(110)-oriented CoRhAl2 surface [P4/mmm], film thickness 6.2 Å / PBE / mean NN distance: 2.488 Å / film thickness t from the outermost nuclear positions: 4.251 Å / minimum interatomic distance: 2.417 Å
InTe [I4/mcm], Ga incorporated on the In sublattice (10-fold site), site fraction 1/16 / optB88-vdW (remark: doubtful: it includes the strain energy of another functional's geometry) / ΔE_sub: 0.28 eV
(010)-oriented InGaN2 surface [Pmc21], film thickness 11.8 Å / HSE06@PBE / calculated direct band gap: 1.279 eV; vs measured: In0.5Ga0.5N (alloy, wurtzite, P63mc): band gap 1.75 eV (film, 295 K, optical absorption)
HfTiSi2 [Pmc21], (110) surface, 9.0 Å film / PBE / density of states N(E) averaged over approximately EF ± 0.2 eV: 0.753 states/eV per atom